Within r²SCAN, InNbO4 in P2/c is found to have a G_Hill of 68.47 GPa, a Hill Young's modulus E_H of 182.6 GPa, a Poisson's ratio ν_H in the Hill approximation of 0.333, a v_L (polycrystal) of 6.641 km s⁻¹, a polycrystalline shear wave velocity of 3.323 km s⁻¹ and a Debye temperature from elastic wave velocities of 483.0 K.
Within PBEsol+DMFT, CsCl-type iron monoaluminide is found to have a largest screened d-shell local moment in the paramagnetic phase of 0.579 μB, a largest instantaneous d-shell moment m_inst of 1.726 μB and an effective mass enhancement of 1.733.
Within PBEsol+SOC, monoclinic SrLuO4 in Cm, No. 8 (remark: doubtful: a missing or small moment may come from starting with too little spin, or none) is found to have a computed energy gap of 0.0 eV.
stannite copper zinc silicon sulfide was studied in GGA-PBEsol, where its hole effective mass (harmonic mean over directions) equals 0.486 m_0, its G_Hill equals 37.47 GPa, its Hill Young's modulus E_H equals 98.96 GPa, its elastic tensor component C11 equals 124.0 GPa and its elastic tensor component C12 equals 76.78 GPa.
L12 PtPd3 in Pm-3m (-3% biaxial strain in the (001) plane, other dimensions held) was studied in r²SCAN, where its average nearest-neighbour interatomic distance equals 2.683 Å, its shortest center-to-vertex distance in the Pd coordination polyhedron equals 2.683 Å and its maximum distance from Pd to its first-shell neighbors equals 2.725 Å.
monoclinic InAgSe2 in P2/m, No. 10 was studied in GGA-PBEsol, where its B_0 equals 53 GPa. When InAgSe2 (chalcopyrite, I-42d) is measured, the bulk modulus is 42 GPa.
Within r2SCAN+D3(BJ)-ATM, orthorhombic lutetium oxide (Lu2O3) in Pnma, No. 62 (lattice parameters set to Y2O3 values) is found to have an average electronic part of the relative permittivity of 4.443 and a n_avg (long-wavelength limit, mean over directions) of 2.108. In experiments on unstrained Lu2O3 (C, Ia-3), the refractive index is 1.927 (at 589 nm). In experiments on unstrained Lu2O3 (Ia-3), the electronic permittivity is 4.
Within HSE06+D3(BJ), AuYTe2 in R3m is found to have a formation energy of -0.8 eV atom⁻¹.
MgAu4Sn in F-43m was studied in N12, where its formation energy equals -0.1 eV atom⁻¹.
monoclinic In2Al2N3As in Cm, No. 8 was studied in PET-OMat-S (machine-learned potential), where its atomic volume equals 16 A^3/atom.
rhombohedral CaTaN2 in R-3m, No. 166 was studied in HISS, where its computed energy gap equals 0.0 eV.
tetragonal ZrTiPd2Cu2In2 in P-4m2, No. 115 was studied in r2SCAN+SOC, where its atomic volume equals 16 A^3/atom.
cubic AuAl in Pm-3m, No. 221 was studied in GGA-PBEsol, where its mean density of states in a window of roughly ±0.2 eV centred on E_F equals 0.364 states/eV per atom and its mean Fermi speed equals 10.33 10⁵ m/s.
Within LDA, rhombohedral tellurium disulfide (TeS2) in R-3m, No. 166 (-1% (0001) biaxial strain) is found to have a computed min. direct gap of 0.617 eV.
rhombohedral V2NbMoC3 in R3m, No. 160 was studied in r²SCAN, where its mean density of states in a window of roughly ±0.2 eV centred on E_F equals 0.526 states/eV per atom.
hexagonal Lu2ZnC in P6_3/mmc, No. 194 was studied in r2SCAN+SOC, where its mean density of states in a window of roughly ±0.2 eV centred on E_F equals 0.888 states/eV per atom.
Within rVV10, rhombohedral MgBi2Te4 in R-3m, No. 166 is found to have a computed min. direct gap of 0.452 eV.
monoclinic Ti2HfMoC4 in P2/m, No. 10 was studied in HSE, where its mean density of states in a window of roughly ±0.2 eV centred on E_F equals 0.309 states/eV per atom.
Within r2SCAN+rVV10, Ti3S2Se4 in P-3m1 is found to have a mean density of states in a window of roughly ±0.2 eV centred on E_F of 0.234 states/eV per atom.
orthorhombic yttrium oxyorthogermanate (Y2GeO5) in Cmc2_1, No. 36 (-1% (001) biaxial strain) was studied in GGA-PBEsol, where its strain energy equals 2.008 meV per atom and its average in-plane normal stress (+ tensile, − compressive) equals -2.475 GPa.
Within HSE06+D3(BJ), monoclinic titanium triselenide (TiSe3) in P2_1/m, No. 11 is found to have a computed energy gap of 0.3 eV.
Within rVV10, rhombohedral aluminum chloride (AlCl3) in R-3, No. 148 (pressurized to 1.5 GPa) is found to have an atomic volume of 21 A^3/atom. In experiments on AlCl3 (C2/m) at ambient pressure, the volume is 22.09 Å³/atom (diffraction).
Within LDA, monoclinic InGa2NSb2 in Cm, No. 8 is found to have a formation energy of 0.0 eV atom⁻¹.
Within optB86b-vdW, Hf2InGa in P4/mmm (remark: doubtful) is found to have a mean Fermi speed of 4.173 10⁵ m/s.
Within optB86b-vdW, orthorhombic Y2Pt2In in Immm, No. 71 (remark: doubtful: it includes the strain energy of another functional's geometry) is found to have a formation energy of -1.0 eV atom⁻¹.
Within HSE, galena (lead sulfide) in Fm-3m, No. 225 ([110] axis strained uniaxially by +0.5%) is found to have a computed energy gap of 0.8 eV. Experiment gives unstrained PbS (cubic, Fm-3m) a band gap of 0.41 eV (298 K).
Within GGA-PBEsol, trigonal Na2InScS4 in P-3m1, No. 164 is found to have a B_0 of 53 GPa.
Ba4Te3O in Pm-3m was studied in PET-MAD-S 1.6+D3(BJ) (machine-learned potential), where its atomic volume equals 39 A^3/atom.
Within HSE, PbFCl-type yttrium fluorosulfide is found to have a computed min. direct gap of 2.238 eV.
Within HSE, trigonal PbCdSnS3 in P3m1, No. 156 is found to have a unit-cell parameter a of 4.072 Å, a lattice parameter c of 9.928 Å, a D_calc of 6.227 g/cm3, an average nearest-neighbour interatomic distance of 2.839 Å, a shortest center-to-vertex distance in the S coordination polyhedron of 2.753 Å and a maximum distance from S to its first-shell neighbors of 2.982 Å.
trigonal RbNaZnF6 in P312, No. 149 (lattice parameters set to RbNaHgF6 values) was studied in HSE (remark: doubtful: a missing or small moment may come from starting with too little spin, or none), where its computed energy gap equals 0.0 eV.
2Ha-tantalum diselenide ([1-100] axis strained uniaxially by +1.6%) was studied in r2SCAN+D3(BJ) (remark: without LO-TO splitting), where its highest optical phonon frequency at Γ equals 264 cm⁻¹.